* Ca3RhCu intermetallic [#11]: r2SCAN meta-GGA formation energy per atom -0.2 eV per atom
* Ba2Y2O5 (barium yttrium oxide) [#12]: r2SCAN meta-GGA mass density 5.655 g cm⁻³, average nearest-neighbour interatomic distance 2.348 Å, lattice parameter along the a axis 12.35 Å, b lattice parameter 4.301 Å, c 7.079 Å, cell angle beta (conventional cell) 123.7 degrees
* NaAgCrO4 [I-4]: GGA-PBEsol formation energy per atom -1.5 eV per atom
* FeGe2 (iron germanide) [#123], (100)-layered antiferromagnetic order: WC computed band-gap energy 0.0 eV [experiment: FeGe2 (I4/mcm): band gap 0 eV (metallic, no gap)]
* RbCdCl2Br [#123], -1% [001] uniaxial strain: GGA-PBEsol orientationally averaged effective hole mass (harmonic average) 0.483 m₀, energy relative to the unstrained structure 0.610 meV atom⁻¹, uniaxial stress (tension positive) -0.552 GPa
* K2Ag2TiS4 (potassium silver titanium sulfide) [#3], C222 configuration, 50% heteroatomic pairs: r2SCAN meta-GGA computed band-gap energy 1.7 eV
* AgCdPS4 [I-4], on the lattice of NaCdPS4: TASK computed band-gap energy 3.0 eV
* CuSnZn2O4 (copper tin zinc oxide) [#25]: WC (remark: doubtful: the smearing may have much effect on the result) net spin moment 0.1 μ_B/atom
* UIrSi (uranium iridium silicide) [#62], (001)-plane biaxial strain: +1%: EV93 density of states N(E) averaged over approximately EF ± 0.4 eV 1.491 states/eV per atom, spin polarization near the Fermi level 49.23 %, max. atomic spin moment ms 1.429 Bohr magnetons
* CrAu4 [I4/m], spins up-up-down: OFR2 net spin moment 0.3 μ_B/atom
* MgZn3Se2Te2 [#35]: PET-MAD-S 1.6 (machine-learned potential) lowest zone-center optical phonon frequency (negative if imaginary) 62.80 cm^-1
* BaLuTe2H [#123]: PET-MAD-S 1.6 (machine-learned potential) volume 30 Å³/atom